DFT results

hexagonal YNiPt (P6_3/mmc, No. 194) by r²SCAN => atomic volume 18.9 Å^3/atom
Dion–Jacobson RbNdTa2O7 (P4/mmm, No. 123) by r²SCAN => atomic volume 15.2 Å^3/atom
TlO (R-3m) by r²SCAN => atomic volume 16.6 Å^3/atom
ThOsO4Cl4 (F-43m) by r²SCAN+rVV10 => atomic volume 31.8 Å^3/atom
orthorhombic NaAlTe2 (Pna2_1, No. 33) by HSE06 => atomic volume 34.6 Å^3/atom
hexagonal GdScB4 (P6/mmm, No. 191) by r²SCAN => atomic volume 11.2 Å^3/atom
cubic Ru2ZrGe (Fm-3m, No. 225) by r²SCAN => atomic volume 15.2 Å^3/atom
monoclinic Pd3Pb2S2 (C2/c, No. 15) by r²SCAN => atomic volume 20.8 Å^3/atom
rhombohedral Zr2V3Mn (R-3m, No. 166) by r²SCAN => atomic volume 16.7 Å^3/atom
orthorhombic LuPaPt2 (Pmc2_1, No. 26) by r²SCAN => atomic volume 21.4 Å^3/atom
monoclinic Pm2Bi4O9 (C2/m, No. 12) by r²SCAN => atomic volume 16.8 Å^3/atom
AlB2-type CaSi2 (P6/mmm, No. 191) by r²SCAN => atomic volume 20.4 Å^3/atom; vs experimental value: CaSi2 (P-3m1): volume 22.25 Å³/atom (diffraction)
CaBeSi (P63/mmc) by r²SCAN+rVV10 => atomic volume 18.9 Å^3/atom
tetragonal Mn3Fe (P4/mmm, No. 123) by r²SCAN => atomic volume 13.1 Å^3/atom
monoclinic ZnCoW2O8 (P2, No. 3) by r²SCAN+U => atomic volume 11.0 Å^3/atom
trigonal CaRe2O8 (P-3m1, No. 164) by optB86b-vdW => atomic volume 16.3 Å^3/atom